| Crystal | Symmetry | Case | Method | Remark | Result | lab value |
|---|---|---|---|---|---|---|
| Bi1 O4 Ta1 | P-1, triclinic | cadmium dopant on a bismuth site (site 1 of 2), substitution level 1/4 | r2SCAN meta-GGA | - | total spin magnetic moment of the cell 1 Bohr magnetons; largest local magnetic moment (spin contribution) 0.192 Bohr magnetons | - |
| Zn4SeTe3 | P-43m | Sb substituting for Zn, 1 in 16 | HSE12 | - | total spin magnetic moment of the cell 1 Bohr magnetons; largest local magnetic moment (spin contribution) 0.419 Bohr magnetons | - |
| Ag1 In1 Se2 | R-3m, rhombohedral | tin dopant on an indium site, substitution level 1/7 | MACE-MPA-0 (machine-learned potential) | - | substitutional energy 0.20 eV | - |
| Au2 Ba1 Mg5 | Immm, orthorhombic | indium dopant on a magnesium site (2-fold site), substitution level 1/20 | PET-OMat-S (machine-learned potential) | - | substitutional energy -0.11 eV | - |
| orthorhombic perovskite ScAlO3 | - | - | HSE06 hybrid DFT | - | length of lattice vector a 5.212 Å; cell length b 7.209 Å; lattice parameter c 4.923 Å | a = 5.232, b = 7.204, c = 4.937 Å (diffraction, on the paper's own axes) |
| Hg1 S1 Se1 Zn1(110) surface | P2221, orthorhombic | 8.1 Å slab | HLE17 | - | VBM depth below vacuum 7.20 eV | - |
| Fe2 Ni7(0001) surface | P-31m, trigonal | 6.0 Å slab | HSE06 hybrid DFT | - | largest local magnetic moment (spin contribution) 3.295 Bohr magnetons | - |
| In2 N1 P1 | Cm, monoclinic | silicon dopant on a phosphorus site (site 3 of 3), substitution level 1/9 | r2SCAN meta-GGA | - | substitutional energy 2.01 eV | - |
| Au2 Cu1 Ti1(110) surface | P4/mmm, tetragonal | 6.3 Å slab | HSE06 hybrid DFT | - | workfunction 4.36 eV | - |
| Cd2 Hg2 S1 Te3(11-20) surface | R3m, rhombohedral | 4.5 Å slab | HSEsol | - | calculated band gap 2.27 eV | - |
| Ta2V3Ni | R-3m | neutral V vacancy, 24-atom cell | r2SCAN meta-GGA | - | mean outward relaxation of the nearest neighbours around the defect -0.104 Å; maximum host-atom displacement 0.156 Å | - |
| Hf3 S2 Se1 Te3 | - | nanosheet | HSE06 hybrid DFT | doubtful | conduction band minimum below the vacuum level 4.58 eV | - |
| PdAu7 | Fm-3m | neutral Pd interstitial, 32-atom cell | GGA-PBEsol | - | electronic DOS in a window of about ±0.4 eV centered on the Fermi energy 0.320 states/eV per atom | - |
| MnAgAl2 | P4/mmm | (110) surface, 7.9 Å film | GGA-PBEsol | - | net magnetization 0.68 μB/atom | - |
| Au1 Co2 Hf5 | I4/mcm, tetragonal | neutral hafnium self-interstitial, 32-atom supercell, elemental reference states | HSE06 hybrid DFT | doubtful: it includes the strain energy of another functional's geometry | ΔE_f 2.79 eV | - |
| C1 Mn2 Zn1(10-10) surface | P63/mmc, hexagonal | 7.3 Å slab | HSE06 hybrid DFT | - | net magnetization 1.66 μB/atom | - |
| Nb9 Ta7 | Pm-3m, cubic | neutral missing tantalum atom (site 1 of 3), 32 atoms/cell | HSE06 hybrid DFT | - | electronic DOS in a window of about ±0.4 eV centered on the Fermi energy 0.959 states/eV per atom | - |
| ZrNbV2Ge2 | P4mm | Hf substituting for Nb, 1 in 4 | SCAN | doubtful: it includes the strain energy of another functional's geometry | substitutional energy -0.38 eV | - |
| Bi2 Cs1 K1 Sr2 | P4mm, tetragonal | - | r2SCAN meta-GGA | - | electron band mass 0.19 mₑ | - |
| Ag1 Al2 Cu1 S1 Te3 | P1, triclinic | - | rMS-RPBEl | - | m_h* (harmonic average over directions) 0.352 mₑ | - |
| Au1 Cu2 In4 | C2/m, monoclinic | - | r2SCAN meta-GGA | - | length of lattice vector a 7.455 Å; cell length b 4.322 Å; lattice parameter c 9.284 Å; mass density 9.030 g/cc; avg. NN distance r_NN 2.668 Å; angle between the a and c axes of the conventional cell 105.6 degrees | - |
| Mg2Cd4S3Se3 | P3m1 | neutral Se interstitial, 36-atom cell, from the pure elements | r2SCAN+D4 | - | ΔE_f 1.60 eV | - |
| Bi2 Pd1 Y6 | P31m, trigonal | neutral bismuth self-interstitial, 27 atoms/cell | r2SCAN+rVV10+SOC | doubtful: a label or description may not fit the structure that was computed | electronic DOS in a window of about ±0.4 eV centered on the Fermi energy 1.012 states/eV per atom | - |
| Ag1 Cu3 Pd5 Y9 | Cm, monoclinic | close dopant pair | r2SCAN meta-GGA | doubtful: the reference from which the result counts may be unsound | pair binding energy (negative = bound) -0.007 eV | - |